First-principles data

InAg2Sb (P21/m) by DFT (r2SCAN) → formation energy per atom 0.05 eV/atom
Cu4NiPt5 (P4/mmm) by DFT (r2SCAN) → formation energy per atom -0.15 eV/atom
O6SnY2Zn (C2/m), at p = 7.5 GPa by hybrid DFT (HSE06) → strong optical absorption onset E_onset at 10 μm⁻¹ 6.344 eV, reflectivity at 589 nm 10.67 %, real part of the complex refractive index at 589 nm 1.970, Im(ñ) at 589 nm 0.000, real part of the complex refractive index at 193 nm 2.552, Im(ñ) at 193 nm 0.178
TaNbCo2Ag4 (P-4m2) by DFT (r2SCAN) → density of states within about 0.2 eV of the Fermi energy 0.955 states/eV per atom
PdPt3Sc4 (R-3m), in the unit cell of Sc4PdNi3 by PBEsol+DMFT → max. long-lived d moment (PM state) 0.021 μB, instantaneous d-shell moment (maximum over sites) 0.747 μB, quasiparticle mass enhancement 1.002
C2F3N (Cmc21), at 3 GPa by SevenNet-0+D3(BJ) (machine-learned potential) (remark: doubtful: it relaxed to a cell whose proportions differ from the given one's by over 8%) → volume 12.7 Å³/atom
NbW (I4_1/amd) by PET-OMAD-S (machine-learned potential) → volume 16.5 Å³/atom
NScSnTi (P-6m2) by DFT-PBEsol → volume 15.2 Å³/atom
As2Ga2Sr (P6_3/mmc), in the unit cell of SrGa2P2 by DFT-PBEsol → density of states within about 0.2 eV of the Fermi energy 0.043 states/eV per atom, G_VRH 43.73 GPa, Hill-averaged Young's modulus 112.0 GPa, single-crystal elastic constant C11 146.9 GPa, single-crystal elastic constant C12 60.80 GPa, single-crystal elastic constant C13 54.47 GPa
2H-CuO2Sc (P6_3/mmc) by GLLB-SC (remark: doubtful) → hole effective mass (harmonic mean over directions) 5.060 m0
YPdCd (P-62m) by PET-MAD-S 1.6 (machine-learned potential) → single-crystal elastic constant C44 39.19 GPa, VRH Poisson's ratio 0.359, polycrystalline longitudinal elastic wave velocity vl 3.733 km/s, aggregate shear-wave velocity VS 1.752 km/s, Debye temperature from elastic constants 210.7 K
HgP4TeTl4 (R3m) by r²SCANh+SOC → theoretical lowest direct bandgap 0.147 eV
KBa2O6Cl (R-3m) by MACE-MPA-0 (machine-learned potential) → volume 16.3 Å³/atom
BeS3TeZn3 (Amm2) by DFT (r2SCAN) → hole effective mass (harmonic mean over directions) 0.360 m0, 50th-percentile optical transition energy 6.353 eV
BiCuO2 (Pma2) by r²SCAN+D3(BJ) (remark: doubtful: it includes the strain energy of another functional's geometry) → formation energy per atom -0.78 eV/atom
Cs2F5Mn (P4/mmm), (001) biaxial strain, ε = +1.5% by PET-OMat-S (machine-learned potential) (remark: not the ground state) → volume 23.5 Å³/atom
AlPd2Sn (P2_1/c) by DFT (r2SCAN) → formation energy per atom -0.64 eV/atom
FH11La4 (Cm) by hybrid DFT (HSE06) → theoretical band-gap energy 1.77 eV
Cl6KNa2Y (R3), (0001) biaxial strain, ε = -1.5% by MN12-SX → theoretical lowest direct bandgap 6.271 eV
O2Ti (P6_3/mmc), at p = 4 GPa by DFT-PBEsol → volume 23.3 Å³/atom; vs experiment: O2Ti (P42/mnm) at ambient pressure: volume 10.40 Å³/atom (diffraction)
AgMnNaTe2 (F222) by DFT-PBEsol → hole effective mass (harmonic mean over directions) 0.497 m0, max. atomic spin moment ms 3.938 μB
Mn2Fe3Ni2 (I4mm), -3% biaxial strain in the (110) plane by DFT-PBEsol (remark: doubtful: the cells may be in different spin or electronic states, so their differences needn't come from the stated change) → degree of spin polarisation around EF 19.87 %, max. atomic spin moment ms 1.855 μB, total energy per atom referenced to zero strain 8.179 meV per atom
AgCo6Ni (P4/mmm), at p = 9 GPa by optPBE-vdW → density of states within about 0.2 eV of the Fermi energy 1.179 states/eV per atom, degree of spin polarisation around EF -75.94 %, max. atomic spin moment ms 1.633 μB
C6H3I2NO3 (P-1) by rSCAN (remark: doubtful: it includes the strain energy of another functional's geometry) → formation energy per atom -0.16 eV/atom
C2N2S2Zn (C2/m), at p = 0.5 GPa by HSE06+D3 → theoretical band-gap energy 2.60 eV
F6FeNi (R-3) by PBEsol+U → theoretical band-gap energy 0.00 eV
AlGaP2 (P3m1), (0001) plane strained biaxially by +2%, remaining dimensions unchanged by DFT (LDA) → hole effective mass (harmonic mean over directions) 0.379 m0, total energy per atom referenced to zero strain 10.57 meV per atom, direction-averaged in-plane stress σip (positive for tension) 4.122 GPa
InMnNi6 (P4/mmm) by r²SCAN+SOC → net magnetization 0.81 μ_B/atom
B2CdO4 (I4/m) by DFT (r2SCAN) → CBM effective mass 0.58 m0
Ge2H8NO2P (P2_1/c) by rVV10 (remark: doubtful: it relaxed to a cell whose proportions differ from the given one's by over 8%) → hole effective mass (harmonic mean over directions) 6.347 m0, G_VRH 6.17 GPa, Hill-averaged Young's modulus 15.56 GPa, VRH Poisson's ratio 0.261
CuAlF6 (P3) by DFT-PBEsol → density of states within about 0.4 eV of the Fermi energy 0.210 states/eV per atom, degree of spin polarisation around EF -8.77 %, max. atomic spin moment ms 1.101 μB
AlFe3Ti2 (P4/mmm), ε_[001] = +2%, uniaxial by optB88-vdW → density of states within about 0.2 eV of the Fermi energy 0.905 states/eV per atom